Calculated properties

- orthorhombic ScIrGa$_2$ (Cmcm, No. 63): DFT (r2SCAN) calculated band gap 0.0 eV
- monoclinic iron(II) fluoride (C2/m, No. 12): r2SCAN+U calculated band gap 2.6 eV
- MgNi2Bi4 (Fmmm): r2SCAN+rVV10 calculated band gap 0.0 eV
- orthorhombic LaRuRh$_2$Ge$_2$ (Cmmm, No. 65): DFT (r2SCAN) calculated band gap 0.0 eV
- cubic TlBa$_2$NbO$_6$ (Fm$\bar{3}$m, No. 225): hybrid DFT (HSE06) calculated band gap 3.7 eV
- tetragonal Tl$_2$AgAsSe$_4$ (I$\bar{4}$2m, No. 121): hybrid DFT (HSE06) calculated band gap 1.0 eV
- NaBaAs (P63/mmc): hybrid DFT (HSE06) calculated band gap 1.2 eV
- cubic indium(I) bromide (Fm$\bar{3}$m, No. 225): DFT (PBE) calculated band gap 1.4 eV; vs experiment: InBr (Cmcm): band gap = 2.13 eV (an indirect exciton gap, at 2 K, by wavelength-modulated absorption, on a single crystal)
- orthorhombic germanium telluride (Pnma, No. 62): hybrid DFT (HSE06) calculated band gap 0.5 eV; vs experiment: GeTe (distorted rock salt, R3m): band gap = 0.6 eV
- Y2MgSe4 (Fd-3m): DD-r2SCANH with spin-orbit coupling calculated band gap 2.6 eV
- tetragonal PaCl$_4$F (I4/m, No. 87): hybrid DFT (HSE06) calculated band gap 4.0 eV
- cubic strontium hafnate (Im$\bar{3}$, No. 204), start: r²SCAN: GW (G₀W₀@r2SCAN) calculated band gap 6.1 eV; vs experiment: SrHfO3 (cubic perovskite, Pm-3m): band gap = 6.1 eV
- Cu2Ni6O7(OH)2 (C2/m): r2SCAN+rVV10 calculated band gap 0.9 eV
- Cr2Pd4Ge (I4/mmm): DFT (PBE) calculated band gap 0.0 eV
- rhombohedral BaPb$_2$TeO$_6$ (R3, No. 146): r2SCANh calculated band gap 3.4 eV
- InIr2Er (Fm-3m): DFT (r2SCAN) (remark: 4f levels left out) calculated band gap 0.0 eV